First-principles data

## dolomite calcium magnesium dicarbonate, pH: 7
a Pourbaix diagram (r2SCAN+rVV10, with tabulated energies of ions and oxides) results
ΔG_pbx (pH 7, 1.23 V): 0.07 eV/atom
fraction of non-O, non-H atoms dissolved or released as gas at pH 7 and 1.23 V: 100 %
Pilling–Bedworth ratio for the O-containing solids formed at pH 7 and 1.23 V: 0.0

## orthorhombic lithium magnesium orthophosphate in Pnma, pH: 7
a Pourbaix diagram (r2SCAN, with tabulated energies of ions and oxides) results
ΔG_pbx (pH 7, 1.23 V): 0.10 eV/atom
fraction of non-O, non-H atoms dissolved or released as gas at pH 7 and 1.23 V: 100 %
Pilling–Bedworth ratio for the O-containing solids formed at pH 7 and 1.23 V: 0.0

## B1 hafnium monocarbide, pH: 7
a Pourbaix diagram (r2SCAN, with tabulated energies of ions and oxides) results
ΔG_pbx (pH 7, 1.23 V): 6.74 eV/atom
fraction of non-O, non-H atoms dissolved or released as gas at pH 7 and 1.23 V: 50 %
Pilling–Bedworth ratio for the O-containing solids formed at pH 7 and 1.23 V: 1.4

## Ruddlesden–Popper Zr2Ba3O7, pH: 7
a Pourbaix diagram (r2SCAN, with tabulated energies of ions and oxides) results
ΔG_pbx (pH 7, 1.23 V): 0.38 eV/atom
fraction of non-O, non-H atoms dissolved or released as gas at pH 7 and 1.23 V: 60 %
Pilling–Bedworth ratio for the O-containing solids formed at pH 7 and 1.23 V: 0.4